Computed values

Within PBE, GdMoN₂S (#63) is found to have a V/N of 14.8 Å³ per atom.
cubic LaMnO₃ was studied in r²SCAN, where its V/N equals 11.8 Å³ per atom. Measurements on LaMnO3 (Pnma) find a volume of 12.14 Å³/atom (diffraction).
Within r²SCAN, L12 PdCu₃ (#221) is found to have a V/N of 12.4 Å³ per atom. As measured, PdCu3 (Pm-3m) has a volume of 12.56 Å³/atom (diffraction).
Within r²SCAN, NaCdIn₂Sn (#129) is found to have a V/N of 28.1 Å³ per atom.
Within rev-vdW-DF2, C₄H₂S₄ (#1) is found to have a V/N of 15.9 Å³ per atom.
Within r²SCAN, Cu3ScSe3 (C2/m) (no spin) is found to have a V/N of 18.8 Å³ per atom.
ScAl3C3 (P63/mmc) was studied in r²SCAN+rVV10, where its V/N equals 11.5 Å³ per atom. Measurements on it find a volume of 11.68 Å³/atom (diffraction).
Within r²SCAN, ThB2 (P6/mmm) is found to have a V/N of 13.6 Å³ per atom.
IrIn2 (Fddd) was studied in PBE, where its V/N equals 20.5 Å³ per atom.
Cs₃FeO₄ (#111) was studied in r²SCAN+U, where its V/N equals 46.3 Å³ per atom.
Eu₃Be₂Si₄ (#189) was studied in r²SCAN, where its V/N equals 20.0 Å³ per atom.
Within PBE, BaAl₂Se₄ (#125) is found to have a V/N of 29.6 Å³ per atom.
Within r²SCAN+U, Pb₂FeReO₆ (#123) is found to have a V/N of 12.5 Å³ per atom.
ScSn₂NbO₆ (#160) was studied in r²SCAN+rVV10, where its V/N equals 13.7 Å³ per atom.
Within r²SCAN, β-Ca₃Al₂N₄ is found to have a V/N of 13.2 Å³ per atom. Experiment gives it a volume of 13.42 Å³/atom (293 K, diffraction).
Within r²SCAN, Ti₂CuBe₃ (#166) is found to have a V/N of 11.6 Å³ per atom.
VTeS (#12) was studied in r²SCAN, where its V/N equals 23.8 Å³ per atom.
K₂CuFeBr₆ (#14) was studied in r²SCAN+rVV10, where its V/N equals 26.7 Å³ per atom.
Within PBE, CaCo₂Os₂B₄ (#81) is found to have a V/N of 11.6 Å³ per atom.
EuRe₂ (#227) was studied in r²SCAN, where its V/N equals 19.0 Å³ per atom.
Within r²SCAN, K₂RhS₂ (#71) is found to have a V/N of 24.1 Å³ per atom.
Na₃Co₅O₈ (#166) was studied in r²SCAN+U, where its V/N equals 9.3 Å³ per atom.
Ba₂Sr₂Ta₂O₉ (#150) was studied in HSE06, where its V/N equals 15.2 Å³ per atom.
Within r²SCAN, NaPrTc2O6 (R32) is found to have a V/N of 11.8 Å³ per atom.
Be2MnF6 (I4/mmm) was studied in r²SCAN+U, where its V/N equals 23.5 Å³ per atom.
Within r²SCAN+U, LiMnSnO₄ (#74) is found to have a V/N of 11.6 Å³ per atom.
CaGa (#63) was studied in r²SCAN, where its V/N equals 25.7 Å³ per atom.
Tl2ZnSiTe4 (I-42m) was studied in r²SCAN+rVV10, where its V/N equals 30.2 Å³ per atom.
Within PBE, CaHfSiO₅ (#15) is found to have a V/N of 13.1 Å³ per atom.
Ca2NbN2 (R3m) was studied in r²SCAN+rVV10, where its V/N equals 15.9 Å³ per atom.
LuCoGe (#62) was studied in r²SCAN, where its V/N equals 16.7 Å³ per atom.
Within r²SCAN, LiGdCl₄ (#88) is found to have a V/N of 23.0 Å³ per atom. Measurements on it find a volume of 22.91 Å³/atom (diffraction).